First-principles data

Within PBE, anatase titanium dioxide is found to have a formation energy from the elements of -3.03 eV atom⁻¹. Experiment gives it a formation enthalpy of -938.7 kJ/mol (298 K, NIST-JANAF thermochemical tables). Within PBE, MoW2N3 (P-6m2) (remark: doubtful: it includes the strain energy of another functional's geometry) is found to have a formation energy from the elements of -0.35 eV atom⁻¹. Within PET-OMat-S+D3(BJ) (machine-learned potential), RbK2CsI2Br2 (I-4m2) is found to have a formation energy from the elements of -1.85 eV atom⁻¹. neodymium tantalate (P2/c) was studied in SevenNet-l3i5 (machine-learned potential), where its formation energy from the elements equals -3.22 eV atom⁻¹.